DFT results

DFT-PBEsol predicts that trigonal cadmium europium antimonide Cd2EuSb2 (space group P-3m1, no. 164) has a net spin moment of 1.4 Bohr magnetons per atom. In the lab, it shows a saturation moment per atom of 1.4 μB (trigonal, single crystal, in a saturating field, 2 K, isothermal magnetisation).
DFT-r2SCAN gives a sheet of TaSSe (+1% uniaxial strain along a shortest lattice vector) a calculated energy band gap of 0.0 eV.
DFT-PBEsol gives monoclinic Ta4CuAgGa2 intermetallic (space group Pm, no. 6) a DOS within ~0.2 eV of EF of 0.491 states/eV per atom.
DFT-PBEsol predicts that hexagonal Ga4SiC4 (space group P63mc, no. 186) has a volume per atom of 12 Å³/atom.